Computed values

When Pb₂Sn₂S₃Se [#8] is calculated with PBEsol (remark: without LO-TO splitting), the highest-frequency Γ mode without LO–TO splitting is 211 1/cm. When NbS2 [P63/mmc] is calculated with rVV10 (remark: without LO-TO splitting), the highest-frequency Γ mode without LO–TO splitting is 389 1/cm. Experiment gives NbS2 (3-layer polytype, R3m) a highest zone-centre phonon of 450 cm⁻¹ (Raman spectroscopy). When InTe (indium telluride) [#225] (biaxially strained by -1.2% in the (111) plane) is calculated with HSE06 (remark: without LO-TO splitting), the highest-frequency Γ mode without LO–TO splitting is 83 1/cm. When CaLaMg₄ intermetallic [#44] (using the CaLaIn₄ cell parameters) is calculated with r2SCAN (remark: without LO-TO splitting), the highest-frequency Γ mode without LO–TO splitting is 282 1/cm. When Sr2LaTaSe6 [R-3] is calculated with r2SCAN+D3(BJ)-ATM (remark: without LO-TO splitting), the highest-frequency Γ mode without LO–TO splitting is 245 1/cm. When RbLiPdF₆ (rubidium lithium palladium fluoride) [#149] is calculated with PBEsol (remark: without LO-TO splitting), the highest-frequency Γ mode without LO–TO splitting is 598 1/cm. We ran PET-OMAD-S (machine-learned potential) on Ti₂ZrMoN₄ (titanium zirconium molybdenum nitride) [#187] (remark: without LO-TO splitting) and found that its highest-frequency Γ mode without LO–TO splitting is 568 1/cm. We ran CHGNet 0.3.0 (machine-learned potential) on CrSnO₄ (chromium tin oxide) [#198] (using the WSnO₄ cell parameters) (remark: without LO-TO splitting) and found that its highest-frequency Γ mode without LO–TO splitting is 911 1/cm. When MgRhZn [Amm2] (+3% biaxial strain in the (100) plane, other dimensions held) is calculated with r2SCAN (remark: without LO-TO splitting), the highest-frequency Γ mode without LO–TO splitting is 315 1/cm. When TaPd₂ intermetallic [#71] (biaxially strained by +1.2% in the (001) plane) is calculated with PET-OMat-S (machine-learned potential) (remark: without LO-TO splitting), the highest-frequency Γ mode without LO–TO splitting is 199 1/cm. When La2Co2Al [Immm] is calculated with PBEsol (remark: without LO-TO splitting), the highest-frequency Γ mode without LO–TO splitting is 320 1/cm. We ran PBEsol on Cs₂AuPbF₆ (cesium gold lead fluoride) [#225] (remark: without LO-TO splitting) and found that its highest-frequency Γ mode without LO–TO splitting is 339 1/cm. When Mg2Zn3S4Se [R3m] (on the lattice of Mg2Cd3S4Se) is calculated with HSE06 (remark: without LO-TO splitting), the highest-frequency Γ mode without LO–TO splitting is 342 1/cm. We ran Stillinger-Weber (force field) on CdZn₄Se₄Te [#160] (remark: without LO-TO splitting) and found that its highest-frequency Γ mode without LO–TO splitting is 326 1/cm. We ran HSE06 on InAuSb₂ (indium gold antimonide) [#115] (remark: without LO-TO splitting) and found that its highest-frequency Γ mode without LO–TO splitting is 193 1/cm. We ran HSE06 on Zr₆WPt intermetallic [#139] (at 1.5 GPa) (remark: without LO-TO splitting) and found that its highest-frequency Γ mode without LO–TO splitting is 213 1/cm. We ran PBEsol on Ca₃GeS₄ [#25] (remark: without LO-TO splitting) and found that its highest-frequency Γ mode without LO–TO splitting is 284 1/cm. When Ru₂CoAl₄ intermetallic [#166] (+2% axial strain in the [112̄0] direction) is calculated with PET-OMat-S (machine-learned potential) (remark: without LO-TO splitting), the highest-frequency Γ mode without LO–TO splitting is 343 1/cm. We ran PET-OMat-S (machine-learned potential) on NbTaCN [P31m] (remark: without LO-TO splitting) and found that its highest-frequency Γ mode without LO–TO splitting is 776 1/cm. When AuSbS₂ [#62] is calculated with HSE06+D3(BJ) (remark: without LO-TO splitting), the highest-frequency Γ mode without LO–TO splitting is 353 1/cm. We ran PBEsol on corundum V2O3 [R-3c] (remark: without LO-TO splitting) and found that its highest-frequency Γ mode without LO–TO splitting is 633 1/cm. We ran HSE06 on Mg2CuAlSe4 [I-42m] (+3% biaxial strain in the (100) plane, other dimensions held) (remark: without LO-TO splitting) and found that its highest-frequency Γ mode without LO–TO splitting is 336 1/cm. We ran PBEsol on Mo2Ni [I4/mcm] (on the lattice of Ta2Ni) (remark: without LO-TO splitting) and found that its highest-frequency Γ mode without LO–TO splitting is 305 1/cm. When Zr₂Co₂Ni intermetallic [#71] is calculated with r2SCAN (remark: without LO-TO splitting), the highest-frequency Γ mode without LO–TO splitting is 266 1/cm. When Cu₂In₂Sn intermetallic [#164] is calculated with PET-MAD-S 1.6 (machine-learned potential) (remark: without LO-TO splitting), the highest-frequency Γ mode without LO–TO splitting is 144 1/cm. When Sr₆SiGeO₂ [#44] (at 1 GPa) is calculated with PBEsol (remark: without LO-TO splitting), the highest-frequency Γ mode without LO–TO splitting is 356 1/cm. When MgZn2O3 [P3m1] (at 5 GPa) is calculated with PBEsol (remark: without LO-TO splitting), the highest-frequency Γ mode without LO–TO splitting is 607 1/cm. When LuNbSe₄ (lutetium niobium selenide) [#15] is calculated with SevenNet-l3i5 (machine-learned potential) (remark: without LO-TO splitting), the highest-frequency Γ mode without LO–TO splitting is 261 1/cm. When CdSbO2F [P21/m] is calculated with r2SCAN+D3(BJ) (remark: without LO-TO splitting), the highest-frequency Γ mode without LO–TO splitting is 676 1/cm. When GaAlBP3 [Imm2] is calculated with PBEsol (remark: without LO-TO splitting), the highest-frequency Γ mode without LO–TO splitting is 643 1/cm. When rutile GeO₂ [#136] (strained +3% in shear between [001] and [110]) is calculated with PBEsol (remark: without LO-TO splitting), the highest-frequency Γ mode without LO–TO splitting is 818 1/cm. As measured, unstrained GeO2 (rutile-type, P42/mnm) has a highest zone-centre phonon of 873 cm⁻¹ (300 K, micro-Raman spectroscopy). When TaSi (tantalum silicide) [#62] (+1% strain along the [001] axis, no transverse cell relaxation) is calculated with HSE06 (remark: without LO-TO splitting), the highest-frequency Γ mode without LO–TO splitting is 443 1/cm.